Computed values

We ran r2SCAN+U on GdCrF6 (R-3) and found that its density is 4.41 g/cc and its energy above the lowest-energy combination of other phases is 60 meV per atom.
We ran r2SCAN+rVV10 on Hg3Te2Se (Imm2) and found that its modulus of elasticity in shear is 13 GPa and its elastic modulus is 36 GPa.
We ran phonons alone in r2SCAN, at 300 K on Cu₂Pd₄Li₃ (P-3m1, #164) and found that its conduction-electron mean free path at 300 K calculated with r2SCAN plus any correction for spin-orbit interaction is 22.9 nm and its phonon contribution to the electrical resistivity at 300 K at the r2SCAN level, with any spin-orbit coupling (SOC) correction included is 7.03 μΩ cm.
We ran DFT-r2SCAN on Os₂RbO₆ β-pyrochlore and found that its V/N is 14.4 Å³ per atom. As measured, it has a volume of 14.37 Å³/atom (300 K, diffraction).
We ran r2SCAN+rVV10 on In₄NiCa (Cmcm, #63) and found that its V/N is 22.0 Å³ per atom. Experimentally, In4NiCa (Cmcm) has a volume of 22.13 Å³/atom (diffraction).
When MoTiAs₂ (P2₁/m, #11) is calculated with DFT-r2SCAN, the net magnetic moment μ is 0.00 Bohr magnetons per atom.
We ran r2SCAN+rVV10 on InPO₄·H₂O (P-1, #2) and found that its density is 4.17 g/cc, its energy above the lowest-energy combination of other phases is -8 meV per atom and its cohesive energy (E_coh) is 4.70 eV/atom. In experiments on InPO4·H2O (P-1), the density is 4.088 g/cm³ (triclinic, calculated from X-ray cell).
We ran DFT-r2SCAN on ReP3 (Pnma) and found that its formation energy is -0.41 eV/atom.
When CdTiB₂O₆ (R-3, #148) is calculated with an independent-particle absorption spectrum (r2SCAN, shifted to HSE06's gap), the calculated absorption onset relative to the band gap is 0.18 eV, the birefringence value (Δn) at λ = 589 nm is 0.106 and the n(589 nm) is 2.02.
We ran DFT-r2SCAN on Pt₂LaCaP₂ (P-3m1, #164) and found that its bandwidth of hyperbolic dispersion is 0.28 eV, its chroma C* is 7, its lightness L* is 66, its a* value is 4, its colour coordinate b* is 6 and its plasma energy (minimum over polarisation directions) is 0.81 eV.
We ran r2SCAN+rVV10 on AlInMgS₄ (P4₁22, #91) (temperature: 300) and found that its lattice contribution to the thermal conductivity at 300 K, maximized over direction (Boltzmann equation, r2SCAN functional) is 6.57 W m-1 K-1, its lattice contribution to the thermal conductivity at 300 K (directional average, single isotope per element, r2SCAN + BTE) is 6.40 W m-1 K-1, its r2SCAN BTE 4ph share of heat-carrying phonon scattering at T = 300 K is 5.0 %, its phonon mean free path at 50% cumulative lattice thermal conductivity at 300 K (BTE, r2SCAN) is 221.9 nm, its lattice thermal conductivity κa at 300 K from r2SCAN BTE calculations is 6.27 W m-1 K-1 and its κph(300 K) parallel to b from the Peierls–Boltzmann equation at the r²SCAN level is 6.27 W m-1 K-1.
We ran Boltzmann equation in r2SCAN+U on V₂CoMg₂O₈ (Cmce, #64) (remark: without scattering by spins) and found that its κL,max/κL,min at 300 K from the r²SCAN+U phonon BTE is 1.17, its r2SCAN+U BTE phonon thermal conductivity κph in the direction of poorest heat conduction at 300 K is 7.14 W m-1 K-1, its κl,avg (300 K, phonon BTE, r2SCAN+U) is 7.93 W m-1 K-1 and its average lattice thermal conductivity at 300 K for a grain size of 20 nm (r2SCAN+U) is 3.24 W m-1 K-1.